SrPt$_{2}$ (Fd$\bar{3}$m, cubic) | r2SCAN | mass per unit volume 13.28 g/cm³ | energy above the lowest-energy combination of other phases -74 meV atom⁻¹ | crystal binding energy relative to isolated atoms 5.32 eV atom⁻¹ | density of states at the Fermi energy 0.67 per eV per atom; vs measured: density 13.65 g/cm³ (Cu2Mg type (C15))
Hf$_{2}$Pt$_{3}$ (I4/mmm, tetragonal) | r²SCAN+rVV10 | E$_{form}$ -1.18 eV atom⁻¹
PdTe5 (P2/m) | r2SCAN | avg. imaginary dielectric constant from band-to-band transitions (800–2500 nm) 58.9 | spectrally averaged (700–1350 nm) volume-normalised absorption of a small nanosphere in water 2.3 μm² per μm³ | spectrally averaged (400–700 nm) volume-normalised absorption of a small nanosphere in water 13.8 μm² per μm³
stannite Cu$_{2}$ZnSiTe$_{4}$, temperature: 300 | Boltzmann equation in PET-MAD, on a structure that the potential relaxed and DFT didn't | average lattice thermal conductivity at 300 K from the Boltzmann transport equation with a machine-learned potential 10.20 W m-1 K-1 | maximum directional lattice thermal conductivity κ$_{lat}$ at T = 300 K (BTE with MLIP force constants) 10.34 W m-1 K-1 | lattice contribution to the thermal conductivity at 300 K, minimized over direction (Boltzmann equation, ML interatomic potential) 9.91 W m-1 K-1 | κ$_{ph}$ anisotropy ratio (max/min, 300 K, MLFF + BTE) 1.04 | average lattice thermal conductivity without isotope scattering at 300 K from the Boltzmann transport equation with a machine-learned interatomic potential 10.48 W m-1 K-1 | average phonon broadening relative to mode frequency at 300 K from the BTE with a machine-learning force field 0.99 %
Er$_{3}$Co$_{2}$Ge$_{4}$ (C2/m, monoclinic), (20$\bar{1}$) surface plane | r2SCAN | surface energy 1.32 J/m^2
NiPt$_{3}$Si$_{4}$ (P2$_{1}$/m, monoclinic), (012) surface plane, nonmagnetic calculation | r2SCAN | surface energy 1.30 J/m^2
Lu$_{2}$Pd$_{3}$Ga (P$\bar{3}$m1, trigonal), (10$\bar{1}$3) surface plane | r2SCAN | surface energy 1.12 J/m^2
VCo$_{4}$Ga$_{3}$ (I4/mmm, tetragonal) | r2SCAN | bandwidth of hyperbolic dispersion 0.22 eV | CIELAB chroma 4 | CIE 1976 lightness (L*) 77.8 | red–green coordinate a* 1 | b* -4 | lowest plasma energy E$_{p}$ over electric-field directions 1.26 eV
Nb$_{2}$Co (I4/mcm, tetragonal), (001) surface plane, nonmagnetic calculation | r2SCAN | work function 4.20 eV
GaAlO$_{3}$ (Pna2$_{1}$, orthorhombic), (010) surface plane | r2SCAN | IP 7.42 eV
AgSn2Sb3 (Cc) | r2SCAN | bandwidth of hyperbolic dispersion 0.00 eV | CIELAB chroma 3 | CIE 1976 lightness (L*) 70.6 | red–green coordinate a* -3 | b* -1 | planar-surface α$_{s}$ 56 %
LaCuAsO (P4/nmm, tetragonal) | HSE06 | mass per unit volume 6.75 g/cm³ | energy above the lowest-energy combination of other phases 17 meV atom⁻¹
Er$_{3}$Ni$_{2}$Ga$_{4}$ (C2/m, monoclinic) | r2SCAN | mass per unit volume 9.16 g/cm³ | energy above the lowest-energy combination of other phases 10 meV atom⁻¹ | density of states at the Fermi energy 0.53 per eV per atom
Y$_{2}$AuSi$_{3}$ (Fddd, orthorhombic) | r2SCAN | shear modulus 67 GPa | E 167 GPa
InZr3N2 (P63/mmc) | r²SCAN with the coupling to phonons | electronic specific heat coefficient γ calculated with r2SCAN 11.96 mJ/(mol K²)
Ba$_{2}$YInTe$_{5}$ (Cmc2$_{1}$, orthorhombic) | r2SCAN | lattice thermal conductivity along the a axis at 300 K from the Boltzmann transport equation with r2SCAN 1.86 W m-1 K-1 | BTE-calculated b-direction phonon thermal conductivity κ$_{ph}$ at 300 K in r2SCAN 0.57 W m-1 K-1 | κ$_{L}$ along c at 300 K (r2SCAN-BTE) 0.80 W m-1 K-1 | mean free path above which phonons carry half of the heat at 300 K (Boltzmann transport, r²SCAN) 19.4 nm | Tr(κ$_{L}$)/3 of the isotopically pure material at 300 K (BTE, r2SCAN functional) 1.08 W m-1 K-1 | relative weight of four-phonon processes in the scattering of heat-conducting phonons at 300 K (r2SCAN Boltzmann transport) 8.8 %
ScZr2In (I4/mmm) | r2SCAN | E$_{form}$ -0.30 eV atom⁻¹
ZnNi2O4 (I41/amd) | r2SCAN (remark: the magnetic order is undecided) | total magnetic moment per atom 0.29 Bohr magnetons per atom
Li$_{2}$Pd$_{3}$Au$_{7}$ (Fmmm, orthorhombic) | r2SCAN | E$_{form}$ -0.28 eV atom⁻¹
ordered Mg$_{0.5}$Cd$_{0.5}$SiAs$_{2}$ (I$\bar{4}$, tetragonal) | HSE06 | mean atomic volume 23.7 Å³ per atom
Ag$_{2}$CdSiTe$_{2}$Se$_{2}$ (C2, monoclinic) | HSE06 | theoretical E$_{g}$ (direct) 1.33 eV
Ni3WO6 (R-3) | r²SCAN+U | mass per unit volume 7.04 g/cm³ | energy above the lowest-energy combination of other phases 126 meV atom⁻¹
Ruddlesden–Popper Sr$_{3}$Sn$_{2}$O$_{7}$ (Cmc2$_{1}$, orthorhombic) | r2SCAN | total magnetic moment per atom 0.00 Bohr magnetons per atom
Nd$_{2}$RhAg (P2$_{1}$/m, monoclinic), (10$\bar{1}$) surface plane | r2SCAN | work function 3.15 eV
HgGa$_{4}$As$_{4}$Se (Cm, monoclinic), temperature: 300, grain: 20 | r2SCAN | phonon thermal conductivity κ$_{ph}$ in the direction where it is highest, from the Boltzmann equation with r2SCAN at 300 K 5.24 W m-1 K-1 | Tr(κ$_{L}$)/3 of the isotopically pure material at 300 K (BTE, r2SCAN functional) 3.98 W m-1 K-1 | relative weight of four-phonon processes in the scattering of heat-conducting phonons at 300 K (r2SCAN Boltzmann transport) 17.8 % | mean free path above which phonons carry half of the heat at 300 K (Boltzmann transport, r²SCAN) 33.7 nm | lattice thermal conductivity along the a axis at 300 K from the Boltzmann transport equation with r2SCAN 3.58 W m-1 K-1 | BTE-calculated b-direction phonon thermal conductivity κ$_{ph}$ at 300 K in r2SCAN 5.24 W m-1 K-1
Tb$_{2}$CuAl (P4/mmm, tetragonal) | r2SCAN | mean atomic volume 22.2 Å³ per atom
Sc$_{2}$ZnSi$_{2}$ (C2/m, monoclinic), (31$\bar{1}$) surface plane | r2SCAN | work function 3.84 eV
Ti$_{3}$W$_{2}$O$_{12}$ (Pbcn, orthorhombic) | HSE06 | theoretical energy band gap 3.73 eV
CaTeO$_{3}$ (calcium tellurite) (R$\bar{3}$, rhombohedral) | r2SCAN | mean atomic volume 17.6 Å³ per atom; vs measured: CaTeO3 (P-1): volume 16.45 Å³/atom (275 K, diffraction)
HfZr$_{3}$O (Pm$\bar{3}$m, cubic) | r2SCAN | mass per unit volume 8.34 g/cm³ | energy above the lowest-energy combination of other phases 38 meV atom⁻¹ | crystal binding energy relative to isolated atoms 6.44 eV atom⁻¹ | density of states at the Fermi energy 0.68 per eV per atom
Ba$_{3}$Sc$_{4}$O$_{9}$ (R$\bar{3}$m, rhombohedral) | PBE0 | E$_{form}$ -3.38 eV atom⁻¹
LaFeSi (P4/nmm, tetragonal) | r²SCAN, with independent particles | imaginary refractive index k of the film at 365 nm 2.24 | n (film, λ = 365 nm) 2.42